At the r²SCAN level, Ba4AgZn (space group P4/mmm) shows a volume of 44.0 Å³/atom.
At the optB88-vdW level, zinc-blende magnesium telluride shows a volume of 34.6 Å³/atom. In experiments on MgTe (P63mc), the volume is 33.00 Å³/atom (diffraction).